r2SCAN+D3(BJ) gives VS2H (space group R3m) (+2% uniaxial strain along [1-100]) (remark: doubtful) an average electron effective mass of 1.07 m₀.
mBEEF predicts that BaSn (space group Cmcm) has a formation enthalpy of -0.81 eV per atom.
GGA-PBEsol predicts that CdMgSeTe (space group Pmn21) has a lowest zone-centre optic mode frequency (negative when imaginary) of 32.93 cm^-1.
r2SCAN+D3(BJ) predicts that C7H11NO4 (space group P21) (at 1 GPa) has a hole effective mass mh* harmonically averaged over directions of 3.195 m₀.
LDA predicts that tantalum disulfide (space group R-3m) (uniaxial strain ε = -3% along [11-20]) has an atomic volume of 18.1 A^3/atom. Experiment gives unstrained TaS2 (Fmm2) a volume of 35.06 Å³/atom (diffraction).
r²SCAN predicts that Mg4Ta2Ni3Pd3 (space group P4/mmm) has a formation enthalpy of -0.32 eV per atom.
TASK predicts that half-Heusler TiPtGe (space group F-43m) (uniaxial strain ε = +1.5% along [110]) has a hole effective mass mh* harmonically averaged over directions of 0.565 m₀.
RPA@r2SCAN gives TaTiW4 (space group C2/m) a formation enthalpy of -0.05 eV per atom.
vdW-DF2 predicts that LiSbS (space group P21/m) has a lowest zone-centre optic mode frequency (negative when imaginary) of 44.11 cm^-1.
r²SCAN predicts that Pb2Hf2ZrO8 (space group C2/m) (at 10 GPa) has an atomic volume of 14.4 A^3/atom.
LDA gives RuCo3GeSi3 (space group R3) (-2% biaxial strain in the (0001) plane) a magnetization M of 0.06 μ_B/atom.
r²SCAN predicts that Y3ScO6 (space group R-3) (pressurized to 8 GPa) has a theoretical electronic band gap of 5.42 eV.
GGA-PBEsol gives Mn3CoNi4 (space group I4/mmm) (lattice parameters set to Mn3PtNi4 values) a magnetization M of 1.11 μ_B/atom.
GGA-PBEsol gives K2PuCl6 (space group P-3m1) a lowest zone-centre optic mode frequency (negative when imaginary) of -49.89 cm^-1.
HSE06 predicts that Co4Au5In (space group P4/mmm) (remark: doubtful: it relaxed to a cell whose proportions differ from the given one's by over 8%) has a theoretical electronic band gap of 0.00 eV.
MACE-MPA-0 (machine-learned potential) gives Pb2MgSTeSe (space group Cm) a K0 of 35 GPa.
HISS+SOC gives C7H8O2Te (space group P-1) (pressurized to 1 GPa) an average electron effective mass of 1.81 m₀.
LDA gives bromine azide (space group Cmc21) (pressurized to 4 GPa) an average electron effective mass of 0.94 m₀.
GGA-PBEsol predicts that Y4AsSb2Se (space group Imma) (ordered, space group Imma, 46% unlike pairs) has a mean density of states in a window of roughly ±0.4 eV centred on EF of 0.267 states/eV per atom and an energy per atom referenced to the P2/m atomic arrangement of -0.025 meV/atom.
MACE-MPA-0 (machine-learned potential) predicts that Sr2PbTiO6 (space group P4mm) (remark: doubtful: it relaxed to a cell whose proportions differ from the given one's by over 8%) has an elastic modulus C44 of 26.53 GPa, a Poisson's ratio (Hill) of 0.306, a polycrystalline longitudinal elastic wave velocity vl of 4.602 km s⁻¹, a vt (polycrystal) of 2.433 km s⁻¹ and a Debye temperature (elastic) of 326.1 K.
GGA-PBEsol predicts that Ti12CO3N2 (space group Cmm2) (pressurized to 2.5 GPa) has a mean density of states in a window of roughly ±0.4 eV centred on EF of 0.535 states/eV per atom.
r²SCAN predicts that CoPtPdCu (space group P4mm) (ferromagnetic alignment) has a theoretical electronic band gap of 0.00 eV.
SevenNet-l3i5 (machine-learned potential) gives ZrSiSe4 (space group I41/a) a GH of 26.90 GPa, an E_Hill of 72.65 GPa, an elastic modulus C11 of 134.0 GPa, an elastic modulus C12 of 60.99 GPa, an elastic modulus C13 of 57.88 GPa and an elastic modulus C33 of 110.8 GPa.
GGA-PBEsol gives LiTiCoSn (space group F-43m) (lattice parameters set to LiTiRhSn values) a mean distance to the closest neighbouring atom of 2.693 angstrom and an average distance from the Co site to its 8 nearest neighbors of 2.693 angstrom.